First-principles data

Task: estimate the MS0 result for FrSr2F5 (space group I4/mmm, tetragonal).
Answer: volume 20.7 A^3/atom

Task: estimate the PBEsol result for Co2NiAl3 (space group P4/mmm, tetragonal).
Answer: volume 11.4 A^3/atom

Task: estimate the r2SCAN+D3(BJ) result for SnPtS2Te2 (space group P2/m).
Answer: volume 25.8 A^3/atom

Task: estimate the PET-MAD-S 1.6 (machine-learned potential) result for YTlSSe (space group P-6m2, hexagonal).
Answer: volume 27.7 A^3/atom

As measured, Sc2Te3 (Fddd) has a volume of 29.41 Å³/atom (298 K, diffraction).
Task: estimate the BEEF-vdW result for Sc2Te3 (space group C2/c, monoclinic).
Answer: volume 30.8 A^3/atom

Q: What does rVV10 give for CdCoS2 (space group P-4m2) (remark: not the ground state)?
A: The volume is 21.1 A^3/atom.

Task: estimate the AM05 result for Pt3Ni2Au (space group P4/mmm, tetragonal) (external pressure of 2.5 GPa).
Answer: volume 13.6 A^3/atom

Task: estimate the PBEsol+D3 result for Ga2AlNP2 (space group P3m1, trigonal).
Answer: volume 17.1 A^3/atom

Q: What does HSE06 give for Cd6HfO8 (space group Fm-3m, cubic)?
A: The volume is 13.8 A^3/atom.

Q: What does HISS give for ordered Ga2.5Al0.5NP2 (space group P3m1, trigonal)?
A: The volume is 16.9 A^3/atom.

Task: estimate the MACE-MPA-0 (machine-learned potential) result for ordered Mg0.5Hg0.5S0.75Se0.25 (space group R3m, rhombohedral) (-3% (11-20) biaxial strain).
Answer: volume 25.3 A^3/atom

Task: estimate the vdW-DF3-opt1 result for PtRhIn2 (space group P4/mmm).
Answer: volume 16.9 A^3/atom

Task: estimate the SOGGA result for Pd6Ge2Si (space group P-6, hexagonal).
Answer: volume 14.3 A^3/atom

Task: estimate the GFN1-xTB (tight binding) result for ordered AlP0.8As0.2 (space group Imm2, orthorhombic) (external pressure of 4 GPa).
Answer: volume 20.4 A^3/atom

Task: estimate the r2SCAN result for Ag7Cu (space group Fmmm, orthorhombic).
Answer: volume 16.6 A^3/atom

Q: What does HSE06 give for BaAg2SiS2Te2 (space group C2) (+2.4% biaxial strain in the (001) plane)?
A: The volume is 29.1 A^3/atom.

Q: What does SevenNet-l3i5+D3(BJ) (machine-learned potential) give for Cd2Sn2As2BiSb (space group C2, monoclinic)?
A: The volume is 31.5 A^3/atom.

Q: What does MACE-MPA-0 (machine-learned potential) give for Au2AgSi (space group R-3m, rhombohedral) (remark: doubtful: it relaxed to a cell whose proportions differ from the given one's by over 8%)?
A: The volume is 17.9 A^3/atom.

Q: What does r2SCAN give for CaZn2WO6 (space group R3)?
A: The volume is 11.9 A^3/atom.

Q: What does PBEsol give for Ba2EuCaMg2 (space group I4/mmm, tetragonal) (remark: not the ground state)?
A: The volume is 39.5 A^3/atom.

Q: What does vdW-DF give for SrCa2LaNi (space group P4/mmm)?
A: The volume is 36.4 A^3/atom.

Q: What does r2SCAN give for Ag2CdGeS2Te2 (space group Fmm2, orthorhombic)?
A: The volume is 27.4 A^3/atom.

Q: What does BLYP+SOC give for Fr2PbCl4 (space group I4/mmm, tetragonal)?
A: The volume is 44.7 A^3/atom.

Task: estimate the r2SCAN result for Hg3Cu (space group I4/mmm, tetragonal).
Answer: volume 20.1 A^3/atom

Task: estimate the rev-vdW-DF2 result for ordered Hf0.5Zr0.5Se1.5Te0.5 (space group P3m1, trigonal).
Answer: volume 26.7 A^3/atom

Task: estimate the PET-OMAD-S (machine-learned potential) result for Ti3Pt3Ge2Si (space group I-4m2, tetragonal).
Answer: volume 17.0 A^3/atom

Task: estimate the PET-OMAD-S (machine-learned potential) result for RbMgSbI6 (space group P312, trigonal) (external pressure of 2 GPa).
Answer: volume 38.6 A^3/atom

Task: estimate the MACE-MPA-0 (machine-learned potential) result for WMo2Cr (space group F-43m, cubic).
Answer: volume 14.8 A^3/atom

Task: estimate the PBE0 result for LiSb3O4Cl2 (space group Amm2) (+2% biaxial strain in the (100) plane).
Answer: volume 17.1 A^3/atom

Q: What does LDA give for Cs2TaSI5 (space group I4mm, tetragonal)?
A: The volume is 36.9 A^3/atom.

Q: What does PBEsol give for ZrIrP (space group F-43m, cubic)?
A: The volume is 17.8 A^3/atom.

When BaZnTe2O7 (Ama2) is measured, the volume is 14.12 Å³/atom (296 K, diffraction).
Q: What does r2SCAN give for BaZnTe2O7 (space group Ama2, orthorhombic)?
A: The volume is 14.3 A^3/atom.